Crystal & Symmetry & Case & Functional & Remark & Heat of formation [eV atom⁻¹] & measured \\
\hline
V₂Ti₂GeSi₇ & C2 & - & r²SCAN & doubtful: it includes the strain energy of another functional's geometry & -0.43 & - \\
Nb₃Ta₃AsP₅ & Cm & - & MACE-MPA-0 (machine-learned potential) & - & -0.86 & - \\
GaBAl₆N₈ & Pm & - & PBEsol & - & -1.27 & - \\
HfPtGe2 & Pmn21 & - & PET-MAD-S 1.6 (machine-learned potential) & - & -0.50 & - \\
PtFeSi₂ & P2₁ & - & WC & doubtful: it includes the strain energy of another functional's geometry & -0.46 & - \\
cubic lanthanum oxide & Ia3̄ & - & r2SCAN+D3(BJ) & - & -3.71 & La2O3 (hexagonal, P-3m1): formation enthalpy = -428.7 kcal/mol (298.15 K) \\
PuNi3-type Fe₃Th & - & - & PBEsol & - & -0.06 & - \\
WN & P63mc & - & RPBE & doubtful: it includes the strain energy of another functional's geometry & 0.10 & WN (δ, WC-type, P-6m2): formation enthalpy = -24.5 kJ/mol, or -0.127 eV/atom (298 K) \\
AlAgCu₂Li₄ & R3̄m & - & PBEsol & - & -0.03 & - \\
hafnium titanate & P2₁2₁2 & - & MACE-MPA-0 (machine-learned potential) & - & -3.42 & HfTiO4 (orthorhombic alpha-PbO2 type, disordered, Pbcn): formation enthalpy = -2034 kJ/mol, or -3.513 eV/atom (powder, 298 K, oxide-melt solution calorimetry with tabulated oxide enthalpies) \\
Nb₂Pb₄AlScO₁₂ & Amm2 & - & PBEsol & doubtful: it includes the strain energy of another functional's geometry & -2.32 & - \\
rock-salt RbH & Fm-3m & - & PBE+D3(BJ) & doubtful: it includes the strain energy of another functional's geometry & -0.24 & formation enthalpy = -52 kJ/mol, or -0.269 eV/atom (298 K) \\
TiNaAsCl & R3m & - & PBE & doubtful: it includes the strain energy of another functional's geometry & -0.84 & - \\
VNbO₅ & Pnma & - & PBEsol & - & -2.61 & - \\
HfSnS2Se2 & Pm & sheet, 1 layer & PBE+D3(BJ) & - & -0.84 & - \\
BeGeAs₂ & P3m1 & - & rSCAN & doubtful: it includes the strain energy of another functional's geometry & -0.18 & - \\
ZnCdMgO₃ & P3̄m1 & - & PBE & - & -1.64 & - \\
3R-copper indium oxide & - & - & PBE+D3 & doubtful: it includes the strain energy of another functional's geometry & -1.11 & - \\
hexagonal GaTe & P63/mmc & - & PET-OMat-S (machine-learned potential) & doubtful: it includes the strain energy of another functional's geometry & -0.35 & GaTe (C2/m): formation enthalpy = -78.8 kJ/mol, or -0.40835 eV/atom (298 K, calorimetry) \\
ZnSiBi₂ & R3m & - & PET-MAD-S 1.6 (machine-learned potential) & - & 0.21 & - \\
W₂NbTa₃C₆ & P6̄2m & - & r²SCAN & - & -0.24 & - \\
PtSeTe & P3m1 & two-dimensional (2D) nanosheet, layer number N = 1 & PET-OMAD-S (machine-learned potential) & doubtful: it includes the strain energy of another functional's geometry & -0.28 & - \\
beta-FeB & Pnma & - & BLYP & doubtful: it includes the strain energy of another functional's geometry & -0.23 & formation enthalpy = -71.1 kJ/mol (298 K) \\
vacancy-ordered double perovskite Rb2SnBr6 & Fm-3m & - & rSCAN & doubtful: it includes the strain energy of another functional's geometry & -1.50 & - \\
ZnCd₂Mg₃O₆ & C2/m & - & r2SCAN+D3(BJ) & doubtful: it includes the strain energy of another functional's geometry & -2.17 & - \\
CuSrBaO₃ & Pmmn & - & r²SCAN & doubtful: it includes the strain energy of another functional's geometry & -2.22 & - \\
NiMnCl₂I₂ & Cm & - & PET-OMat-S (machine-learned potential) & doubtful: it includes the strain energy of another functional's geometry & -0.68 & - \\
monoclinic wolframite scandium niobate & - & - & MACE-MPA-0 (machine-learned potential) & - & -3.19 & - \\
ZnCdTe₂ & I4̄2d & - & PBE & - & -0.46 & - \\
MgZnCd4O6 & Cm & - & PBEsol & - & -1.38 & - \\
BiSbTe₃ & P2/m & two-dimensional (2D) nanosheet, layer number N = 1 & PBE+D3 & doubtful: it includes the strain energy of another functional's geometry & -0.11 & - \\
molybdenum trioxide & P4/nmm & - & LDA & - & -2.29 & MoO3 (molybdite, Pnma): formation enthalpy = -745.2 kJ/mol, or -1.931 eV/atom (298 K) \\